Nb2CrP (C2) by PBE → largest local magnetic moment (spin contribution) 1.020 μB
CrNiP (P-62m, #189) by PBEsol → enthalpy of formation -0.39 eV/atom
PdPtCoMn (Pmm2, #25), uniaxially strained by -0.5% along [100] by PBE → cell parameter a 2.737 angstrom, cell length b 3.711 angstrom, unit cell dimension c 5.483 angstrom, ρ_calc 12.39 g/cm3, mean distance to the closest neighbouring atom 2.670 angstrom, shortest Mn–neighbor distance in the first coordination shell 2.691 angstrom
PrOCl (P4/nmm), -3% biaxial strain in the (001) plane by SevenNet-0 (machine-learned potential) → average volume per atom 19.0 Å³/atom [measured: unstrained PrOCl (P4/nmm): volume 18.63 Å³/atom (diffraction)]
VMnCS (P3m1, #156), (0001) plane strained biaxially by +1.2% by PBE → D(E) averaged from about 0.2 eV below to about 0.2 eV above EF 0.663 states/eV per atom, electron spin polarization in an energy window around EF -8.92 %, largest local magnetic moment (spin contribution) 2.229 μB
SnCdLi2Si2 (R3m, #160) by LDA → computed Eg 0.00 eV
InLa3B (Pm-3m, #221), fixed La3InC cell by PBE → bulk modulus 54 GPa
NiSi2 (Fm-3m), +3% biaxial strain in the (111) plane by r2SCAN → DOS(EF) 0.288 states/eV per atom, average electron speed at the Fermi level 6.570 10⁵ m/s, direction-averaged in-plane stress σip (positive for tension) 8.233 GPa
CsCl-type AlNi by PBE → bulk modulus 161 GPa [measured: bulk modulus 166 GPa]
ZrNBr (Pmmn, #59), (001) plane strained biaxially by +1.6% by r²SCAN+D3(BJ) (remark: doubtful) → mh* (harmonic average over directions) 0.692 m_e, E_strain 6.609 meV per atom
InBPAs (Pmm2, #25) by PBEsol (remark: without LO-TO splitting) → ω_max(Γ) 602 cm-1
Sb6Se2Te7 (C2/m, #12) by r²SCAN+D3(BJ) → mh* (harmonic average over directions) 0.112 m_e
AlNaGe (P4/nmm, #129) by PBE (remark: doubtful: it includes the strain energy of another functional's geometry) → enthalpy of formation -0.20 eV/atom
VN (P-6m2), on the lattice of NbN by PBE → mean distance to the closest neighbouring atom 2.236 angstrom, avg. NN distance at the V site (6 neighbors) 2.236 angstrom
ordered CdS0.5Se0.5 (P4/mmm, #123), at a pressure of 6 GPa by PBE+D3 → average volume per atom 20.2 Å³/atom
Nb2TiPdSi4 (Pm) by PBEsol → D(E) averaged from about 0.2 eV below to about 0.2 eV above EF 0.431 states/eV per atom
AlB3N4 (Imm2), at 2 GPa by r²SCAN+D3(BJ) → electron band mass 0.60 m_e
HfSi3C4 (P3m1, #156) by GFN1-xTB (tight binding) (remark: doubtful) → electron band mass 3.31 m_e
GaLiCl4, sheet by PBE → cell parameter a 3.606 angstrom, cell length b 6.249 angstrom, mean distance to the closest neighbouring atom 2.398 angstrom, thickness between the outermost atoms 2.798 angstrom
LaFeO3 (Pm-3m) by PBE → average volume per atom 11.6 Å³/atom [measured: LaFeO3 (Pnma): volume 12.10 Å³/atom (50 K, diffraction)]
ordered Hf0.5Ti0.5N (P4/mmm, #123) by r²SCAN+rVV10 → average volume per atom 10.6 Å³/atom
ordered W0.5Mo0.5N (Imm2, #44) by SCAN → average volume per atom 10.1 Å³/atom
Co2OTe (P3m1, #156) by PBEsol → D(E) averaged from about 0.2 eV below to about 0.2 eV above EF 0.709 states/eV per atom, average electron speed at the Fermi level 1.879 10⁵ m/s, electron spin polarization in an energy window around EF -28.97 %, largest local magnetic moment (spin contribution) 2.076 μB
Hf3CaBa2O9 (P4/mmm, #123) by MACE-MPA-0 (machine-learned potential) (remark: without LO-TO splitting) → ω_max(Γ) 829 cm-1
TiSi (P6_3/mmc, #194) by PBEsol → average volume per atom 20.0 Å³/atom
Ga2HgTe4 (I-4, #82) by PBE → electron band mass 0.08 m_e
ZrTi3O8 (C222), -2.4% uniaxial strain along [001] by PBE → average volume per atom 12.3 Å³/atom
rutile GeO2 (P4_2/mnm, #136), uniaxially strained by +0.8% along [100] by GLLB-SC → electron band mass 0.26 m_e
BiSbSeTe2 (Cm), -2.4% uniaxial strain along [100] by r²SCAN+D3(BJ) → average volume per atom 31.6 Å³/atom
InGaSe2 (R3m), +2% biaxial strain in the (0001) plane, other dimensions held by HSE06@PBE → computed minimum direct band gap 0.362 eV
GaMn2P3 (P-6m2, #187), at a pressure of 9 GPa by PBEsol → magnetization M 0.07 μB per atom
Cd4S2SeTe, sheet by HSE06 (remark: doubtful: the step to a band edge, which was taken from another method's bands, may not hold here) → computed Eg 0.00 eV